| Crystal | Space group | System | Method | Remark | Result | measured |
|---|---|---|---|---|---|---|
| Zr3Hf3Ge2Si | P-62m | - | LDA | - | calculated band-gap energy 0.0 eV | - |
| lanthanum trialuminide | Pmmn | - | PET-OMat-S (machine-learned potential) | - | E_f -0.4 eV atom⁻¹ | LaAl3 (P63/mmc): formation enthalpy -0.456 eV/atom (powder, direct calorimetry) |
| silver aluminium selenide | P3m1 | - | r²SCAN+D3(BJ) | - | ε(0) 19 | - |
| Al2HfZn3 | P4/mmm | - | LDA | - | E_f -0.1 eV atom⁻¹ | - |
| InGa4PAs4 | R3m | -0.75% biaxial strain in the (0001) plane | GFN1-xTB (tight binding) | - | average volume per atom 24 Å3/atom | - |
| InAl2As2Sb | Pm | - | SevenNet-0+D3(BJ) (machine-learned potential) | - | lowest optical phonon frequency at Γ (imaginary shown as negative) 30.08 cm^-1 | - |
| Sb2Al2PAs3 | R3m | - | GGA-PBEsol | - | E_f 0.0 eV atom⁻¹ | - |
| InSbO3 | R3m | - | LDA | - | θD from elastic constants 287.4 K | - |
| Bi2AsSeS | C2/m | - | GGA-PBEsol | - | E_f -0.2 eV atom⁻¹ | - |
| LiNbRhIn | F-43m | - | GGA-PBEsol | - | bulk modulus B 153 GPa | - |
| ZrCu2Si2 | I4/mmm | - | GGA-PBEsol | - | electrical resistivity at 300 K 23 μΩ·cm | - |
| BiGaO3 | R3c | - | HSE06 | - | calculated band-gap energy 4.3 eV | - |
| Pt8NiPd | P4/m | (001) plane strained biaxially by +0.8% | HSE06 | doubtful | average volume per atom 15 Å3/atom | - |
| ordered Hf0.5Ti0.5Ru | Fm-3m | (001) plane strained biaxially by +2.4%, remaining dimensions unchanged | r²SCAN | - | calculated band-gap energy 0.0 eV | - |
| Ru2Pt | I4/mmm | - | GGA-PBEsol | - | phonon-limited in-plane resistivity ρab at 300 K 6.451 μΩ·cm; phonon contribution to the c-axis resistivity at 300 K 12.62 μΩ·cm; electron-phonon coupling strength λ 0.395; electronic MFP λe (T = 300 K) 7.751 nm | - |
| Heusler TiRu2Ga | Fm-3m | - | r²SCAN+SOC | - | calculated band-gap energy 0.0 eV | - |
| MgAl2O4 spinel | Fd-3m | -2% biaxial strain in the (110) plane | GGA-PBEsol | without LO-TO splitting | ω_max(Γ) 770 cm^-1 | unstrained MgAl2O4 (cubic spinel, Fd-3m): highest zone-centre phonon 768 cm⁻¹ (single crystal, confocal Raman) |
| MgOF | C2/m | - | r²SCAN+D3(BJ) | - | lowest optical phonon frequency at Γ (imaginary shown as negative) 200.3 cm^-1; average electronic part of the relative permittivity 2.437; direction-averaged n(0) 1.561 | - |
| VRh3 | Pm-3m | - | r²SCAN+rVV10 | - | DOS within ~0.4 eV of EF 0.666 states/eV per atom | - |
| Mg2HfZr7Zn2 | I4mm | uniaxial strain ∥ [001]: +1% | r²SCAN | - | average strain perpendicular to the loading direction -0.402 % | - |
| Li3PSe4 | I-42m | - | GGA-PBEsol | - | lowest optical phonon frequency at Γ (imaginary shown as negative) 43.41 cm^-1; average electronic part of the relative permittivity 5.404; direction-averaged n(0) 2.325; linear birefringence (e-ray index minus o-ray index) 0.099 | - |
| Ba4ZnAu | P4/mmm | - | vdW-DF3-opt1 | - | DOS within ~0.4 eV of EF 1.300 states/eV per atom | - |
| Ag2PbCl4 | C2/m | lattice fixed to that of Ag2PbBr4 | r²SCAN | - | nearest-neighbor distance averaged over all atoms 2.656 angstrom; average distance from the Cl site to its first coordination shell 2.774 angstrom | - |
| HfTiN2O | I4mm | - | SCAN | doubtful: it includes the strain energy of another functional's geometry | E_f -2.4 eV atom⁻¹ | - |
| Heusler Co2MnGa | Fm-3m | - | TPSS | - | DOS within ~0.2 eV of EF 0.568 states/eV per atom; mean carrier speed at the Fermi energy 1.978 10⁵ m/s; spin polarization near the Fermi level 68.30 %; largest local magnetic moment (spin contribution) 2.676 Bohr magnetons | ordered moment 3 μB (L21, for Mn) |
| LuPdCuSn | F-43m | - | HSE06 | - | calculated band-gap energy 0.0 eV | - |
| Nb2Co | I4/mcm | +1.5% biaxial strain in the (110) plane | r²SCAN | - | average volume per atom 16 Å3/atom | - |
| TaMoPt4 | Pmmm | - | optB86b-vdW | - | DOS within ~0.2 eV of EF 0.591 states/eV per atom | - |
| BaPd2Sn2 | C2/m | +2.4% axial strain along [100] at fixed cross-section | GGA-PBEsol | without LO-TO splitting | ω_max(Γ) 183 cm^-1 | - |
| Ba2SnOS3 | Immm | - | PBEsol+U | - | bulk modulus B 64 GPa | - |
| CdCaTe2 | P4/mmm | - | vdW-DF3-opt1 | - | E_f -1.0 eV atom⁻¹ | - |
| InP | Cmc21 | - | PET-MAD-S 1.6 (machine-learned potential) | - | largest normal-mode wavenumber at the simulation cell's Brillouin-zone center 322.1 cm^-1 | - |